Computed values

PBEsol run on Pb3SnS4 (Cmmm, orthorhombic) finished: calculated energy gap = 0.0 eV
non-SCC DFTB (tight binding) run on SiO2 (Pna2_1, orthorhombic) finished: volume = 14 Å^3/atom; vs experiment: SiO2 (P3121): volume 12.62 Å³/atom (diffraction)
PBE run on Pd (Fm-3m), (001) surface, 9.7 Å film (remark: doubtful: it includes the strain energy of another functional's geometry) finished: surface energy γ = 1.5 J m⁻²; vs experiment: Pd (fcc, Fm-3m): mean surface energy 2.1 J/m²
PET-OMAD-S+D3(BJ) (machine-learned potential) run on ordered Sc0.4In0.2Ga0.4N (Cm, monoclinic) finished: ΔHf = -0.9 eV/atom